Formula; Space group; Case; Theory; Remark; Result; observed
MgScIrSi; F-43m, #216; -; r2SCAN meta-GGA; -; m_e* 0.33 m_0; -
HfZr4TiSn2; C2/m, #12; -; r2SCAN meta-GGA; -; "density of states within about 0.4 eV of the Fermi energy 1.134 states/eV per atom; Γ-point frequency of the computational cell's topmost phonon branch 205.8 cm^-1; energy of mixing ΔE_mix (reference states: Zr5TiSn2 and Hf5TiSn2, both in space group I4/mmm) 2.167 meV atom⁻¹"; -
Mg2STe; R3m; -; M06-SX; -; calculated smallest direct gap 2.430 eV; -
Cu2TiCl6; R3, #146; on the lattice of Cu2SnCl6; mTASK; -; calculated bandgap energy 1.16 eV; -
Cu3PS4; Pmn2_1, #31; +1.6% biaxial strain in the (001) plane; r2SCAN+D4; -; "mean high-frequency relative permittivity 8.639; directionally averaged long-wavelength refractive index 2.939"; -
LaRuGe; P4/nmm, #129; -; vdW-DF3-opt1; -; atomic volume 21.5 Å^3/atom; -
LaLuZrGa2; I-4m2, #119; at 8 GPa; PET-OMat-S (machine-learned potential); -; lowest zone-center optical phonon frequency (negative if imaginary) 70.67 cm^-1; -
HfTa3P4; Pm-3m, #221; -; PET-OMAD-S (machine-learned potential); -; compression modulus 186 GPa; -
V2Pd; P4/nmm, #129; -; HSE06 hybrid DFT; -; density of states within about 0.2 eV of the Fermi energy 0.618 states/eV per atom; -
MgS; P42/mnm; at 4 GPa; DFT (PBEsol); -; Γ-point frequency of the computational cell's topmost phonon branch 417.3 cm^-1; -
BeSiP2; I-42d; -; HSE06 hybrid DFT; -; calculated smallest direct gap 1.889 eV; -
Lu2PtPd; Fm-3m, #225; -; DFT (PBEsol); -; "density of states within about 0.2 eV of the Fermi energy 0.508 states/eV per atom; Voigt–Reuss–Hill shear modulus 44.07 GPa; polycrystalline Young's modulus (Hill) 118.3 GPa; elastic stiffness c11 173.8 GPa; elastic stiffness c12 100.5 GPa; elastic stiffness c44 49.85 GPa"; -
TaRh2Zn; P4/mmm, #123; -; PET-MAD-S 1.6 (machine-learned potential); without LO-TO splitting; highest-frequency Γ mode without LO–TO splitting 208 cm^-1; -
CoO2; R-3m; -; rVV10; -; atomic volume 10.1 Å^3/atom; CoO2 (Cm): volume = 10.12 Å³/atom (diffraction)
KRbNaInF6; F-43m, #216; -; r2SCAN meta-GGA; -; atomic volume 15.9 Å^3/atom; -
Sr2Fe2OS2Cl2; I4/mmm; -; r2SCAN+rVV10; -; "density of states within about 0.2 eV of the Fermi energy 0.327 states/eV per atom; spin polarization P close to the Fermi level -99.63 %; maximum spin magnetic moment on a single atom 3.574 μB"; -
AuSnSb; Pmn21; -; DFT (PBEsol); -; calculated bandgap energy 0.00 eV; -
KLi2F3; Immm, #71; -; BLYP; -; atomic volume 12.3 Å^3/atom; -
Y2Tl2Te3S; Cm; -; DFT (PBEsol); -; atomic volume 30.9 Å^3/atom; -
Rb2KIrBr6; Fm-3m, #225; -; r2SCAN meta-GGA; -; "hole eff. mass (directional harmonic avg.) 2.424 m_0; Γ-point frequency of the computational cell's topmost phonon branch 224.0 cm^-1"; -
10H-ZnS; P63mc; -; DFT (PBEsol); -; atomic volume 19.2 Å^3/atom; volume = 19.76 Å³/atom (10-layer polytype, diffraction)
Ba2CoGa; R3m, #160; -; r2SCAN+rVV10; doubtful; Fermi velocity averaged over the Fermi surface 1.953 10⁵ m/s; -
RbK2TlCl4; P2/m; -; HSE06 hybrid DFT; -; calculated bandgap energy 5.15 eV; -
Ge; I4/mmm, #139; -; MS1; -; atomic volume 23.9 Å^3/atom; Ge (Fd-3m): volume = 22.63 Å³/atom (298 K, diffraction)
Ag2CdSiSSe3; Cm; -; DFT (PBEsol); -; m_e* 0.09 m_0; -
Sn2SSeTe2; C2, #5; -; DFT (PBEsol); doubtful; "mean high-frequency relative permittivity 20.78; directionally averaged long-wavelength refractive index 4.559"; -
GaAlNSb; Cc, #9; -; TM; -; m_e* 0.10 m_0; -
SrRhSb; P63/mmc; -; PET-OMAD-S (machine-learned potential); -; compression modulus 65 GPa; -
SrZrCu2Zn2; P-3m1, #164; -; HSE06 hybrid DFT; without LO-TO splitting; highest-frequency Γ mode without LO–TO splitting 196 cm^-1; -
V3Se2; I4/mmm; on the lattice of V3S2; r2SCAN meta-GGA; -; density of states within about 0.2 eV of the Fermi energy 0.599 states/eV per atom; -
MoSi2; P4/mmm, #123; -; r2SCAN meta-GGA; doubtful; Fermi velocity averaged over the Fermi surface 6.588 10⁵ m/s; -
Cs2Li4AsSb; Pmm2, #25; -; HSEsol+SOC; -; "calculated smallest direct gap 1.244 eV; Voigt–Reuss–Hill shear modulus 11.49 GPa; polycrystalline Young's modulus (Hill) 28.68 GPa; Poisson's ratio from the Hill-averaged bulk and shear moduli 0.248; polycrystalline longitudinal sound velocity 3.088 km/s; S-wave velocity of the polycrystalline material 1.789 km/s"; -